Simulation summary

Compound  Symmetry  Case  Functional  Result  observed
lanthanum cobalt manganite  C2/m  -  r2SCAN meta-GGA  integrated molar absorption coefficient of the strongest IR line 1431 km/mol per formula unit; ΣI_IR/V (all modes) 87.73 km/mol per Å³; fraction of the total IR intensity in the strongest line 14 %; maximum zone-center phonon frequency without the nonanalytic correction 631 cm-1  La2CoMnO6 (P21/c): highest zone-centre phonon = 642 cm⁻¹ (polycrystal, 295 K, Raman)
ZrY2O5  Pnma  -  fully quasi-harmonic phonons in HSE06 (with r²SCAN's k-mesh correction)  mean linear thermal expansivity at T = 300 K from fully quasi-harmonic HSE06 phonons 9.1 ×10⁻⁶ K⁻¹  -
Fe2CuSr3O8  Pmm2  -  HSE06, harmonic  HSE06 highest zone-center phonon frequency without the non-analytical correction 600 cm-1; wavenumber of the largest imaginary mode at the HSE06 level (written as negative, 0 if absent) -271 cm-1; HSE06 frequency of the softest zone-centre optic mode (negative when imaginary) -15 cm-1; minimum phonon frequency over cell-doubling q-points from HSE06 (negative values denote imaginary frequencies) -271 cm-1; HSE06 maximum phonon frequency ω_max 603 cm-1  -
Sc4GeTe3  R-3m  spin-orbit: if heavy  the Boltzmann equation for a metal (on r²SCAN's electron-phonon coupling, with PBEsol's spin-orbit correction)  resistivity due to phonon scattering at 300 K, calculated with the r2SCAN functional and any correction for spin-orbit interaction 55.28 uOhm cm; phonon-limited resistivity at 300 K along the most conductive direction (r2SCAN, with any spin-orbit correction) 51.05 uOhm cm; maximum-to-minimum directional resistivity ratio from r2SCAN with any spin-orbit coupling correction 1.30; conduction-electron mean free path at 300 K calculated with r2SCAN plus any correction for spin-orbit interaction 5.3 nm; Drude relaxation time at 300 K (r2SCAN, with any spin-orbit correction) 9.1 fs; 300 K resistivity of 8-nm-wide square nanowires from r2SCAN, corrected for spin-orbit interaction where applicable 79.5 uOhm cm  -
MgZnO2  P3m1  -  evGW0 from r²SCAN  minimum vertical QP gap in eigenvalue-only self-consistent GW with fixed W (evGW0) 4.70 eV  MgZnO2 (alloy, P63mc): band gap = 4.5 eV (film)
potassium hexafluorotitanate  P-3m1  -  Boltzmann equation in r²SCAN  mean relative spectral width of the phonon modes at 300 K from Boltzmann transport theory at the r²SCAN level 8.49 %  -
CrMnF5  C2/c  -  HSE06 hybrid DFT  theoretical band-gap energy 4.38 eV  -
orthorhombic bismuth metasilicate  Cmc2_1  -  r2SCAN meta-GGA  atomic volume 14.0 Å³/atom  -
MnSb3  Im-3  (111) surface plane  r2SCAN meta-GGA  surface formation energy 0.58 J m⁻²  -
K3AgS4C4N4  P2_1/c  -  r2SCAN meta-GGA  compression modulus 14 GPa  -
HgZn3S4  Pmn21  -  r²SCAN's bands fitted to HSE06's (with spin-orbit coupling)  bandgap of the input band structure (HSE06 with SOC) 2.40 eV  -
GaPd8Ge2  C2/m  -  r2SCAN meta-GGA  shear modulus μ 31 GPa; Young's modulus 88 GPa  -
Sn4RhNi  P4/mmm  (101) surface plane, spin-paired calculation  r2SCAN meta-GGA  surface formation energy 0.70 J m⁻²  -
Co5Fe3  Cmmm  -  r2SCAN meta-GGA  total magnetic moment per atom 2.28 μB per atom  -
titanium diantimonide  I4/mcm  -  r2SCAN meta-GGA  total magnetic moment per atom 0.00 μB per atom  -
HgGa2Se3  P21/m  -  G0W0 with spin-orbit coupling  theoretical band-gap energy 2.53 eV  -